First-principles data

At the PBEsol level, the Y3C(11-20) surface (R-3m) (film thickness 5.3 Å) shows a near-Fermi-level density of states (DOS, window half-width ≈ 0.2 eV) of 1.293 states/eV per atom.
At the r²SCAN level, the (11-20) surface of LaPtAs (P-6m2) (4.3 Å film) shows a near-Fermi-level density of states (DOS, window half-width ≈ 0.2 eV) of 0.465 states/eV per atom.
According to PBEsol, the point defect Ar_i^{0} in BaN3Cl (P21/m) (30-atom cell, chemical potentials of the pure elements) has a formation enthalpy of 2.02 eV.
At the LDA level, the (110) surface of MgScZr2 (Pmm2) (5.1 Å film) shows a work function φ of 3.90 eV.
According to LDA, a two-dimensional crystal of ordered GeS0.5Se0.5 (Pmc21) (3-layer-thick film) (remark: doubtful) has an ionization potential of 4.65 eV. Measurements on GeS0.5Se0.5 (alloy, Pnma) find an ionisation energy of 5.6 eV (XPS).
At the LDA level, the point defect v_Cl^{0} in SbTeCl (P3m1) (27-site supercell) (remark: doubtful) shows a M_tot per cell of 0.004 Bohr magnetons and a maximum atom-resolved spin moment of 0.000 Bohr magnetons.
According to AM05, the point defect Bi_Te (site 2 of 3) in ordered ZnS0.25Te0.75 (P3m1) (substituted fraction x = 1/12) (remark: doubtful: it includes the strain energy of another functional's geometry) has a substitution energy E_sub of 1.86 eV.
According to r²SCAN, CaRuO3 (P6322) has a near-Fermi-level density of states (DOS, window half-width ≈ 0.4 eV) of 0.566 states/eV per atom, a VRH shear modulus G of 55.93 GPa, a modulus of elasticity (Hill average) of 145.1 GPa, a C11 of 157.2 GPa, a C12 of 85.38 GPa and a C13 of 65.47 GPa.
According to MACE-MPA-0 (machine-learned potential), Mo4Co2NbTa2 (C2/m) has a ΔE_f of -0.02 eV per atom.
According to HSE06, MnLa4OSe6 (P63mc) (remark: doubtful: it includes the strain energy of another functional's geometry) has a ΔE_f of -2.31 eV per atom.
According to r²SCAN, the point defect v_N^{0} (site 2 of 4) in ordered Ga1.5Al0.5NSb (P1) (32-site supercell) has a near-Fermi-level density of states (DOS, window half-width ≈ 0.4 eV) of 0.191 states/eV per atom.
At the PBEsol level, the point defect Bi_Sb (3-fold site) in BaSb3 (C2/m) (substituted fraction x = 1/24) shows a near-Fermi-level density of states (DOS, window half-width ≈ 0.4 eV) of 0.256 states/eV per atom.
At the r²SCAN level, the point defect Ti_Zr^{0} (site 1 of 2) in MoZr2Ti2C5 (R3m) (40-atom cell, chemical potentials of the pure elements) shows a formation enthalpy of 0.02 eV.
At the HSE06 level, Ba2YInAg2S2Se4 (C2/m) shows a volumetric mass density of 5.783 g/cc, a ⟨d_NN⟩ of 2.716 angstrom, a length of lattice vector a of 13.88 angstrom, a b of 4.199 angstrom, a lattice constant c of 10.59 angstrom and an angle between the a and c axes of the conventional cell of 90.63 °.
According to r²SCAN, Zn3BeTe3S (R3m) has a ΔE_f of -0.61 eV per atom.
According to r²SCAN, the point defect v_Ni^{0} (site 1 of 2) in Ni2CuMg5O8 (P4/mmm) (32-atom cell, chemical potentials of the pure elements) (remark: doubtful) has a formation enthalpy of 1.51 eV.
At the LDA level, the point defect As_Ge (next to 4 Si) in ordered Ge0.25Si0.75 (Pm) (substituted fraction x = 1/8) (remark: doubtful: it includes the strain energy of another functional's geometry) shows a substitution energy E_sub of 0.27 eV.
According to EAM (force field), AgTi2 (P2/m) has an atomic volume of 17.9 Å³ per atom.
At the HSE06 level, the ZnRh2B(110) surface (Cmcm) (film thickness 11.2 Å) (remark: doubtful: it includes the strain energy of another functional's geometry) shows a surface energy σ of 2.05 J/m2.
According to optB88-vdW, the point defect Te_S (next to 2 Au) in AuLaS2 (Pc) (substituted fraction x = 1/16) (remark: doubtful: it includes the strain energy of another functional's geometry) has a substitution energy E_sub of 1.11 eV.
At the r²SCAN level, ordered TaPbSe0.25S1.75 (Cm) shows a volumetric mass density of 8.665 g/cc, a ⟨d_NN⟩ of 2.592 angstrom, a length of lattice vector a of 36.53 angstrom, a b of 3.379 angstrom, a lattice constant c of 5.837 angstrom and an angle between the a and c axes of the conventional cell of 99.11 °.
According to r²SCAN, the B2 RuV(110) surface (Pm-3m) (film thickness 10.5 Å) has a ⟨d_NN⟩ of 2.515 angstrom, a slab thickness d between the centres of the outermost atoms of 8.608 angstrom and a closest atom–atom distance of 2.420 angstrom.
According to optB86b-vdW, a two-dimensional crystal of Th2S2SeH2 (R-3m) (number of layers: 1) (remark: doubtful: it includes the strain energy of another functional's geometry) has a ΔE_f of -1.51 eV per atom.
At the GFN1-xTB (tight binding) level, ordered Ge0.6875Si0.3125 (P1) shows a calculated ε(lowest unoccupied) − ε(highest occupied) of 0.165 eV.
At the HSE06 level, ordered CaPtSi0.5Ge0.5 (P21) shows an incompressibility of 84 GPa.
According to r²SCAN, the point defect N_C^{0} in Ta4CN (C2/m) (36-atom cell, chemical potentials of the pure elements) has a formation enthalpy of -0.46 eV.
At the PBEsol level, ZnTi3N (Cmcm) shows a near-Fermi-level density of states (DOS, window half-width ≈ 0.4 eV) of 0.712 states/eV per atom.
According to r2SCAN+rVV10, a neutral H interstitial in MoIr2Co (I4/mmm) (32-atom cell) has a near-Fermi-level density of states (DOS, window half-width ≈ 0.4 eV) of 0.614 states/eV per atom, a spin polarization P close to the Fermi level of -15.83 %, a M_tot per cell of 14.71 Bohr magnetons and a maximum atom-resolved spin moment of 1.781 Bohr magnetons.
According to LDA, the V5Se2S2(001) surface (C2/m) (film thickness 6.4 Å) (remark: doubtful: it includes the strain energy of another functional's geometry) has a surface energy σ of 1.02 J/m2.
At the PBEsol level, Al substituting for Si in Zr5Si3 (P-31m) (1 in 18) shows a near-Fermi-level density of states (DOS, window half-width ≈ 0.4 eV) of 0.527 states/eV per atom.
At the rVV10 level, the point defect Zn_Cu in Cu2PtC6N8H6 (P-3m1) (substituted fraction x = 1/6) (remark: doubtful: the cell isn't fully relaxed) shows a M_tot per cell of 1 Bohr magnetons and a maximum atom-resolved spin moment of 0.134 Bohr magnetons.
According to PBEsol, AuScMg (P-62m) has a near-Fermi-level density of states (DOS, window half-width ≈ 0.4 eV) of 0.811 states/eV per atom.